First-principles data

We ran r2SCAN+rVV10 on KBiTi2O6 (P4mm) and found that its formation energy is -2.72 eV/atom.

When monoclinic Cu<sub>2</sub>KMg<sub>2</sub>O<sub>12</sub>V<sub>3</sub> (C2/c) is calculated with r²SCAN, the formation energy is -2.31 eV/atom.

We ran r²SCAN on orthorhombic Cs<sub>2</sub>N<sub>2</sub>Si (Ibam) and found that its formation energy is -0.62 eV/atom.

We ran HSEsol on tetragonal In<sub>2</sub>Se<sub>4</sub>Zn (I-4) and found that its volume is 26.5 Å³/atom. Experiment gives it a volume of 26.60 Å³/atom (diffraction).

We ran r2SCAN+rVV10 on orthorhombic Rb<sub>2</sub>S<sub>4</sub>W (Ama2) and found that its volume is 32.2 Å³/atom. When Rb2S4W (Pnma) is measured, the volume is 29.87 Å³/atom (diffraction).

We ran r²SCAN on ThFeGe (I41md) and found that its theoretical band gap is 0.00 eV.

When tetragonal AlH<sub>4</sub>Li (P-42c) is calculated with r²SCAN, the shear modulus is 4 GPa and the Young's modulus is 9 GPa.

We ran GGA-PBE on antiperovskite BrK<sub>3</sub>O and found that its density is 2.41 g/cm³, its energy above competing phases is -5 meV/atom and its cohesive energy is 2.75 eV/atom.

We ran r²SCAN on Re3Ni4Ir (P-6m2) and found that its density is 16.08 g/cm³, its energy above competing phases is 143 meV/atom, its cohesive energy is 6.02 eV/atom and its states at Fermi level is 1.02 per eV per atom.

We ran r2SCAN+rVV10 on Ta2NbB4S2 (P3m1) and found that its magnetic moment is 0.00 μB/atom.

We ran r²SCAN on rhombohedral Lu<sub>4</sub>PbRbTe<sub>4</sub> (R-3m) and found that its density is 7.96 g/cm³, its energy above competing phases is 28 meV/atom, its cohesive energy is 4.27 eV/atom and its states at Fermi level is 0.28 per eV per atom.

When monoclinic CoCrO<sub>6</sub>Sm<sub>2</sub> (P2<sub>1</sub>/c) is calculated with r²SCAN, the density is 7.69 g/cm³ and the energy above competing phases is 2 meV/atom.

We ran r2SCAN+U+rVV10 on trigonal Cl<sub>6</sub>MnNb (P312) (remark: the magnetic order is undecided) and found that its largest atomic moment is 4.44 μB, its magnetisation is 0.23 T and its lead of parallel spins over the best other order is -4 meV per magnetic atom.

We ran r2SCAN+U, with Eu²⁺ and U = 5 eV on SrEu(CO3)2 (P3m1) and found that its position of the lowest empty 4f level by r2SCAN+U is 12.8 eV and its position of the highest filled 4f level by r2SCAN+U is 1.9 eV.

When rhombohedral Br<sub>6</sub>RbTa (R-3) is calculated with r2SCAN+rVV10, the magnetic moment is 0.00 μB/atom.

When TaOs2 (I4/mmm) is calculated with GGA-PBE, the density is 19.79 g/cm³, the energy above competing phases is 80 meV/atom, the cohesive energy is 8.42 eV/atom and the states at Fermi level is 0.49 per eV per atom.

When USnP2 (P4/nmm) is calculated with GGA-PBE, the largest atomic moment is 1.91 μB, the magnetisation is 0.30 T, the size of the spin polarisation at Fermi level is 71 % and the lead of parallel spins over the best other order is 47 meV per magnetic atom.

We ran HSE on tetragonal AlCuMg<sub>2</sub>Se<sub>4</sub> (I-42m) and found that its magnetic moment is 0.00 μB/atom.

When BaNiO2 (Cmcm) is calculated with r2SCAN+rVV10, the density is 6.14 g/cm³, the energy above competing phases is -68 meV/atom and the cohesive energy is 5.32 eV/atom.

We ran optB88-vdW on cubic AcTe<sub>2</sub>Tl (Fm-3m) and found that its theoretical least direct gap is 1.20 eV.

When monoclinic Bi<sub>2</sub>Li<sub>8</sub>O<sub>10</sub>Pd (C2/m) is calculated with r²SCAN, the theoretical band gap is 1.50 eV.

When monoclinic CrO<sub>6</sub>P<sub>2</sub> (C2) is calculated with r2SCAN+U, the volume is 16.7 Å³/atom.

When CsTaO2Cl2 (P-62m) is calculated with r2SCAN+rVV10, the bulk modulus is 37 GPa.

When orthorhombic Bi<sub>2</sub>O<sub>3</sub> (Pnma) is calculated with r2SCAN+D4, the formation energy is -1.22 eV/atom. In experiments on Bi2O3 (monoclinic, P21/c), the formation enthalpy is -1.19 eV/atom (298 K).

We ran r²SCAN on tetragonal PtSiTh (I4<sub>1</sub>md) and found that its magnetic moment is 0.00 μB/atom.

We ran r2SCAN+U on orthorhombic CoFe<sub>5</sub>O<sub>8</sub> (Pmna) and found that its magnetic moment is 0.50 μB/atom.

When Sr5Au2O8 (I4/mmm) is calculated with r²SCAN, the volume is 16.1 Å³/atom. Experiment gives Sr5Au2O8 (F222) a volume of 14.97 Å³/atom (diffraction).

We ran r²SCAN on Na2SnF6 (Fddd) and found that its density is 3.87 g/cm³, its energy above competing phases is 30 meV/atom and its cohesive energy is 4.10 eV/atom. Experiment gives Na2SnF6 (tetragonal) a density of 3.64 g/cm³.

When cubic BiNa<sub>2</sub>Pt (F-43m) is calculated with HSE, the density is 8.99 g/cm³.

When VOsSi (Pnma) is calculated with r²SCAN, the shear modulus is 116 GPa and the Young's modulus is 296 GPa.

We ran r2SCAN+rVV10 on TlBiTe2 (R-3m) and found that its shear modulus is 20.4 GPa and its Young's modulus is 51.3 GPa.

When cubic ordered CsHg<sub>0.5</sub>Zn<sub>0.5</sub>Cl<sub>3</sub> (Fm-3m) is calculated with r2SCAN+rVV10, the volume is 26.9 Å³/atom.